| compound | symmetry | case | method | remark | result | expt. |
|---|---|---|---|---|---|---|
| TlCdRhCl6 | P312 | - | r2SCAN | - | atomic volume 28.5 Å³ per atom | - |
| monoclinic indium(II) telluride (InTe) | C2/m, #12 | - | optB88-vdW | - | atomic volume 36.4 Å³ per atom | InTe (Fm-3m): volume = 29.22 Å³/atom (diffraction) |
| monoclinic Bi3SbO2Te4 | Cm, #8 | - | HSE06 | - | calculated min. direct gap 1.287 eV | - |
| monoclinic magnesium tetraphosphide (MgP4) | P2_1/c, #14 | external pressure of 7.5 GPa | PBEsol | without LO-TO splitting | highest phonon wavenumber at q = 0 (without LO–TO splitting) 507 cm^-1 | - |
| monoclinic Cs3RbAu2P2 | Pm, #6 | - | r2SCAN | - | density 5.683 g/cc; mean NN distance 3.007 Å; cell parameter a 6.502 Å; b-axis length 6.649 Å; cell parameter along the c axis 6.748 Å; lattice parameter β (conventional cell) 109.7 deg | - |
| cubic MgLu3O | Pm-3m, #221 | - | LDA | - | G_VRH 61.74 GPa; aggregate Young's modulus Y (VRH) 151.1 GPa; elastic stiffness c11 169.2 GPa; elastic stiffness c12 52.29 GPa; elastic stiffness c44 64.04 GPa; Poisson's ratio from the Hill-averaged bulk and shear moduli 0.224 | - |
| SrAl2S4 | I422 | - | r2SCAN | - | compression modulus 40 GPa | - |
| AgMgZn4 | P-6 | - | HSE06 | - | average DOS within approximately ±0.4 eV of the Fermi level 0.188 states/eV per atom; G_VRH 35.60 GPa; aggregate Young's modulus Y (VRH) 89.67 GPa; highest zone-center phonon frequency of the computed cell 243.4 cm^-1; Poisson's ratio from the Hill-averaged bulk and shear moduli 0.259; aggregate compressional wave velocity VP 4.026 km/s | - |
| tetragonal RuCu8 | I4/mmm, #139 | external pressure of 12 GPa | N12 | - | average DOS within approximately ±0.2 eV of the Fermi level 0.609 states/eV per atom | - |
| rhombohedral manganese fluorotitanate (MnTiF6) | R-3, #148 | - | WC | - | maximum local spin moment 4.390 μB | - |
| rhombohedral Cd6ZnS7 | R3m, #160 | - | AM05 | doubtful: it includes the strain energy of another functional's geometry | enthalpy of formation -0.59 eV/atom | - |
| tetragonal V4Rh4Zn3In | I4mm, #107 | - | r2SCAN | - | atomic volume 14.1 Å³ per atom | - |